Computed values

compound & symmetry & case & functional & remark & result & measured \\
\hline
AuCs$_{3}$K$_{2}$Sb$_{2}$ & R$\bar{3}$m & (0001) plane strained biaxially by +1.2% & GGA-PBEsol & - & frequency of the lowest Γ-point optical mode (negative values denote imaginary frequencies) 32.68 cm-1; direction-averaged optical dielectric constant 7.404; long-wavelength refractive index n$_{∞}$ averaged over polarisation directions 2.721 & - \\
Mg2BiN3 & Cmc21 & - & r2SCAN+D3(BJ) & - & formation energy from the elements -0.26 eV/atom & - \\
Ta2ZnAl & Amm2 & +3% biaxial strain in the (001) plane & r2SCAN+SOC & - & D(E) averaged from about 0.2 eV below to about 0.2 eV above E$_{F}$ 0.433 states/eV per atom; mean Fermi velocity ⟨v$_{F}$⟩ 3.963 10⁵ m/s; ΔE vs. the undeformed cell 29.39 meV per atom; direction-averaged in-plane stress σ$_{ip}$ (positive for tension) 9.364 GPa & - \\
AuCuV$_{2}$ & P4/mmm & - & GGA-PBEsol & without LO-TO splitting & highest-frequency Γ mode without LO–TO splitting 268 cm-1 & - \\
O$_{3}$Pb$_{2}$ & P2$_{1}$/c & [100] axis strained by +3%, remaining dimensions unchanged & r²SCAN & - & mean NN distance 2.192 Å; distance from lead to the closest atom in its first coordination shell 2.133 Å; distance from Pb to its farthest first-shell neighbor 3.166 Å & - \\
N$_{6}$Ta$_{4}$TiV & P$\bar{6}$ & - & GGA-PBEsol & - & frequency of the lowest Γ-point optical mode (negative values denote imaginary frequencies) 151.2 cm-1; phonon-induced electrical resistivity parallel to the basal plane at 300 K 21.44 μΩ-cm; phonon-limited electrical resistivity ρ$_{c}$ at 300 K 17.47 μΩ-cm; e-ph coupling constant 0.227; electron mean free path (EMFP) at 300 K 15.11 nm & - \\
CdSn3S4 & P4/mmm & - & GGA-PBEsol & - & second-order elastic constant C$_{44}$ 15.81 GPa; VRH Poisson's ratio 0.301; longitudinal sound speed in the polycrystalline material 4.307 km/s; speed of sound (shear waves, polycrystal) 2.298 km/s; Debye temperature derived from elastic moduli 269.8 K & - \\
Mo$_{4}$TaW$_{3}$ & Pmm2 & - & HSEsol & - & computed E$_{g}$ 0.00 eV & - \\
CaMgSe$_{2}$ & R$\bar{3}$m & - & HSE06 & - & computed E$_{g}$ 3.39 eV & - \\
AlNNb$_{2}$ & P6$_{3}$/mmc & - & r²SCAN & - & ρ$_{calc}$ 6.754 g/cc; mean NN distance 2.356 Å; unit cell dimension a 2.986 Å; cell length c 14.45 Å; average distance from the Nb site to its 3 nearest neighbors 2.196 Å & - \\
GeLaRu$_{2}$Si & I4mm & at the lattice parameters of LaCo$_{2}$GeSi & vdW-DF3-opt2 & - & D(E) averaged from about 0.2 eV below to about 0.2 eV above E$_{F}$ 0.582 states/eV per atom & - \\
Cs$_{2}$F$_{4}$O$_{2}$W & C2/m & - & GGA-PBEsol & - & volume per atom 18.9 Å3/atom & - \\
CoGeN$_{2}$ & P6$_{3}$/mmc & - & WC & - & D(E) averaged from about 0.2 eV below to about 0.2 eV above E$_{F}$ 0.812 states/eV per atom & - \\
Co$_{2}$RuSi$_{2}$ & I4/mmm & (001) plane strained biaxially by +2% & mBEEF & - & D(E) averaged from about 0.2 eV below to about 0.2 eV above E$_{F}$ 0.501 states/eV per atom; near-E$_{F}$ spin polarization -54.27 %; maximum site-projected spin moment 1.281 μB; ΔE vs. the undeformed cell -14.77 meV per atom; direction-averaged in-plane stress σ$_{ip}$ (positive for tension) 2.140 GPa & - \\
LiS$_{2}$Y & I4$_{1}$/amd & - & TPSS & - & computed E$_{g}$ 2.07 eV & - \\
AgPdPtTa & I$\bar{4}$m2 & at the lattice parameters of TaRhPtPd & GGA-PBEsol & - & D(E) averaged from about 0.2 eV below to about 0.2 eV above E$_{F}$ 0.889 states/eV per atom; mean Fermi velocity ⟨v$_{F}$⟩ 2.424 10⁵ m/s; direction-averaged Drude plasma frequency 3.874 eV; ω$_{p}$ (basal plane) 4.330 eV; bare c-axis plasma frequency ω$_{p}$,c 2.744 eV; ρ$_{0λ}$ averaged over transport directions 11.04 10⁻¹⁶ Ω m² & - \\
In3Al2As2NP2 & Cm & - & optB86b-vdW & - & D(E) averaged from about 0.4 eV below to about 0.4 eV above E$_{F}$ 0.033 states/eV per atom & - \\
Ba2ScFeO6 & Fm-3m & - & LC-ωPBE & not the ground state & computed E$_{g}$ 7.10 eV & - \\
AlSeTe$_{3}$TlZn & P1 & - & GGA-PBEsol & without LO-TO splitting & highest-frequency Γ mode without LO–TO splitting 331 cm-1 & - \\
CaFeO$_{2}$ & P4/mmm & - & HSE06 & - & volume per atom 12.5 Å3/atom & volume 12.69 Å³/atom (diffraction) \\
Ba$_{4}$HIN$_{2}$ & R$\bar{3}$m & - & GGA-PBEsol & - & volume per atom 26.7 Å3/atom & - \\
InGaAlBN4 & I-4 & - & r²SCAN & - & ρ$_{calc}$ 5.548 g/cc; mean NN distance 1.770 Å; unit cell dimension a 4.366 Å; cell length c 8.742 Å; average first-shell bond length around the N site 1.634 Å & - \\
BaB2SnO6 & R-3 & -1% biaxial strain in the (0001) plane & r²SCAN & - & frequency of the lowest Γ-point optical mode (negative values denote imaginary frequencies) 93.30 cm-1; direction-averaged optical dielectric constant 3.039; long-wavelength refractive index n$_{∞}$ averaged over polarisation directions 1.743; birefringence Δn (n$_{e}$ − n$_{o}$) -0.090 & - \\
TlAlPAs & R3m & - & LDA & - & computed E$_{g}$ 0.23 eV & - \\